Calculated properties

We ran r2SCAN on Ag2NiGeS4 (I-4, no. 82) and found that its density ρ is 4.775 g/cm3, its average nearest-neighbor distance is 2.313 Å, its a-axis length is 5.701 Å, its c lattice constant is 10.17 Å and its average distance from the Ni site to its 4 nearest neighbors is 2.234 Å. When Y2W2O9 (P-1, no. 2) is calculated with PBEsol, the density ρ is 7.257 g/cm3, the average nearest-neighbor distance is 1.915 Å, the a-axis length is 6.624 Å, the b-axis lattice constant is 6.969 Å, the c lattice constant is 7.293 Å and the average distance from the Y site to its 9 nearest neighbors is 2.418 Å. We ran r2SCAN on vacancy-ordered double perovskite Cs2HfBr6 (Fm-3m, no. 225) (I4/m before relaxation) and found that its density ρ is 4.644 g/cm3, its average nearest-neighbor distance is 2.900 Å, its a-axis length is 10.97 Å and its minimum Hf–neighbor distance d_min is 2.619 Å. Measurements on it find a = 10.91 Å (K2PtCl6 type). We ran PBEsol on SrRh2P2 (I4/mmm) and found that its density ρ is 6.613 g/cm3, its average nearest-neighbor distance is 2.514 Å, its a-axis length is 3.909 Å, its c lattice constant is 11.68 Å and its average distance from the Sr site to its 20 nearest neighbors is 3.471 Å. Experimentally, it has a = 3.937, c = 11.715 Å (single crystal, 297.9 K, single-crystal X-ray diffraction). We ran r2SCAN on CdHgS2 (I-42d, no. 122) and found that its density ρ is 6.091 g/cm3, its average nearest-neighbor distance is 2.550 Å, its a-axis length is 5.897 Å, its c lattice constant is 11.83 Å and its S–neighbour distance averaged over the 4 closest atoms is 2.556 Å. When HfTiSe2Te2 (P3m1) is calculated with r2SCAN+rVV10, the density ρ is 6.667 g/cm3, the average nearest-neighbor distance is 2.681 Å, the a-axis length is 3.767 Å, the c lattice constant is 12.96 Å and the average distance from the Ti site to its 6 nearest neighbors is 2.682 Å. When Cs2HfBr2I4 (C2/m) is calculated with HSE06, the density ρ is 4.584 g/cm3, the average nearest-neighbor distance is 3.000 Å, the a-axis length is 14.19 Å, the b-axis lattice constant is 8.382 Å, the c lattice constant is 8.452 Å and the angle β between the conventional lattice vectors a and c is 126.8 °. When NaMgP (P4/nmm, no. 129) is calculated with r2SCAN, the density ρ is 2.049 g/cm3, the average nearest-neighbor distance is 2.690 Å, the a-axis length is 4.292 Å, the c lattice constant is 6.887 Å and the P–neighbour distance averaged over the 9 closest atoms is 2.906 Å. We ran r2SCAN on ScZr2N3 (Immm, no. 71) and found that its density ρ is 6.312 g/cm3, its average nearest-neighbor distance is 2.265 Å, its a-axis length is 3.218 Å, its b-axis lattice constant is 4.552 Å, its c lattice constant is 9.676 Å and its average distance from the Zr site to its 6 nearest neighbors is 2.282 Å. We ran r2SCAN on Sn3Pb3Si4Ge2 (Cm, no. 8) and found that its density ρ is 5.929 g/cm3, its average nearest-neighbor distance is 2.533 Å, its a-axis length is 7.540 Å, its b-axis lattice constant is 12.93 Å, its c lattice constant is 7.543 Å and its angle β between the conventional lattice vectors a and c is 109.8 °. We ran r2SCAN on Ga3BP3Sb (Amm2, no. 38) and found that its density ρ is 4.522 g/cm3, its average nearest-neighbor distance is 2.274 Å, its a-axis length is 3.827 Å, its b-axis lattice constant is 7.651 Å, its c lattice constant is 10.90 Å and its average distance from the B site to its 4 nearest neighbors is 2.194 Å. We ran r2SCAN on Sc2ZrN3 (P-3m1, no. 164) and found that its density ρ is 5.327 g/cm3, its average nearest-neighbor distance is 2.256 Å, its a-axis length is 3.200 Å, its c lattice constant is 7.844 Å and its average distance from the Zr site to its 6 nearest neighbors is 2.267 Å. We ran r2SCAN on TiRuNiAl (F-43m) and found that its density ρ is 7.356 g/cm3, its average nearest-neighbor distance is 2.581 Å, its a-axis length is 5.961 Å and its average distance from the Ni site to its 8 nearest neighbors is 2.581 Å. When BAl6Sb3As4 (C2/m) is calculated with r2SCAN, the density ρ is 5.042 g/cm3, the average nearest-neighbor distance is 2.590 Å, the a-axis length is 12.66 Å, the b-axis lattice constant is 3.688 Å, the c lattice constant is 11.84 Å and the angle β between the conventional lattice vectors a and c is 93.91 °. We ran r2SCAN on YHfZr2N (P4/mmm) and found that its density ρ is 7.770 g/cm3, its average nearest-neighbor distance is 2.482 Å, its a-axis length is 4.721 Å, its c lattice constant is 4.449 Å and its average distance from the Y site to its 12 nearest neighbors is 3.275 Å. We ran r2SCAN on Hf3ScTi4P4 (I4mm) and found that its density ρ is 7.701 g/cm3, its average nearest-neighbor distance is 2.627 Å, its a-axis length is 5.175 Å, its c lattice constant is 14.42 Å, its Sc–neighbour distance averaged over the 5 closest atoms is 2.715 Å and its Hf–neighbour distance averaged over the 5 closest atoms is 2.714 Å. We ran r2SCAN on Ag2ZnPbO4 (I-4, no. 82) and found that its density ρ is 7.429 g/cm3, its average nearest-neighbor distance is 2.069 Å, its a-axis length is 5.330 Å, its c lattice constant is 8.689 Å and its average distance from the O site to its 4 nearest neighbors is 2.187 Å. When CdZn3Te2S2 (Amm2, no. 38) is calculated with r2SCAN, the density ρ is 5.152 g/cm3, the average nearest-neighbor distance is 2.473 Å, the a-axis length is 4.131 Å, the b-axis lattice constant is 8.384 Å, the c lattice constant is 11.69 Å and the S–neighbour distance averaged over the 4 closest atoms is 2.442 Å. We ran r2SCAN on Nb2Ru5Ir (Amm2) and found that its density ρ is 12.58 g/cm3, its average nearest-neighbor distance is 2.694 Å, its a-axis length is 4.379 Å, its b-axis lattice constant is 5.533 Å, its c lattice constant is 9.625 Å and its average distance from the Nb site to its 12 nearest neighbors is 2.746 Å. We ran HSE06+D3 on LuAlBr2Cl4 (P1, no. 1) and found that its density ρ is 3.704 g/cm3, its average nearest-neighbor distance is 2.409 Å, its a-axis length is 6.459 Å, its b-axis lattice constant is 6.593 Å, its c lattice constant is 6.472 Å and its Cl–neighbour distance averaged over the 2 closest atoms is 2.466 Å. When La2W4Si3GeC2 (I4mm) is calculated with r2SCAN, the density ρ is 10.00 g/cm3, the average nearest-neighbor distance is 2.338 Å, the a-axis length is 5.986 Å, the c lattice constant is 11.07 Å, the Si–neighbour distance averaged over the 5 closest atoms is 2.570 Å and the Ge–neighbour distance averaged over the 5 closest atoms is 2.626 Å. We ran r2SCAN on BaCo2GeP (I4mm, no. 107) and found that its density ρ is 6.412 g/cm3, its average nearest-neighbor distance is 2.433 Å, its a-axis length is 3.784 Å, its c lattice constant is 12.98 Å and its average distance from the Ba site to its 12 nearest neighbors is 3.437 Å. When LiNbF6 (C2/m) is calculated with r2SCAN, the density ρ is 3.156 g/cm3, the average nearest-neighbor distance is 1.916 Å, the a-axis length is 9.297 Å, the b-axis lattice constant is 5.528 Å, the c lattice constant is 5.355 Å and the angle β between the conventional lattice vectors a and c is 125.2 °. When AlGaN2 (P3m1, no. 156) (2/2 superlattice) is calculated with r2SCAN, the density ρ is 4.753 g/cm3, the average nearest-neighbor distance is 1.909 Å, the a-axis length is 3.144 Å, the c lattice constant is 10.18 Å, the Al–neighbour distance averaged over the 4 closest atoms is 1.903 Å and the Ga–neighbour distance averaged over the 4 closest atoms is 1.937 Å.